First-principles data

crystal, space group, system, theory, remark, result, measured
tetragonal potassium mercury titanium telluride (K2HgTiTe4), I-42m, -4.5% biaxial strain parallel to (001), DFT (PBE), -, cell parameter a 8.459 angstrom; length of lattice vector c 7.249 angstrom; D_calc 5.359 g cm⁻³; mean NN distance 2.905 angstrom; smallest first-neighbour distance of potassium 3.520 angstrom; largest K–ligand distance in the first coordination shell 3.703 angstrom, -
tetragonal LuMnHg2 intermetallic, P4/mmm, -, DFT (PBEsol), -, E_f -0.1 eV atom⁻¹, -
monoclinic As3Ga2AlN6, Cm, -, DFT (PBEsol), doubtful, average electron effective mass 0.39 mₑ, -
rhombohedral BiSbSe2Te, R3m, -, PBE+D3(BJ), -, B0 40 GPa, "BiSbSe2Te (alloy, R-3m): bulk modulus = 46.5 GPa (high-pressure X-ray diffraction)"
orthorhombic scandium aluminum nitride (Sc3AlN4), Cmmm, -, DFT (PBEsol), -, D_calc 4.294 g cm⁻³; mean NN distance 2.168 angstrom, -
orthorhombic Co3PtPdNi intermetallic, Pmm2, -, EAM (force field), -, volume 12 Å^3/atom, -
MgCd5Se6, P3m1, -, DFT (PBEsol), -, cell parameter a 4.290 angstrom; length of lattice vector c 20.94 angstrom; D_calc 5.275 g cm⁻³; mean NN distance 2.618 angstrom, -
orthorhombic manganese cobalt phosphide (MnCoP), Pnma, -, DFT (PBEsol), -, density of electronic states g(E) within roughly 0.4 eV on either side of the Fermi level 0.538 states/eV per atom; spin polarization P close to the Fermi level -14.76 %; maximum atom-resolved spin moment 2.476 μB, -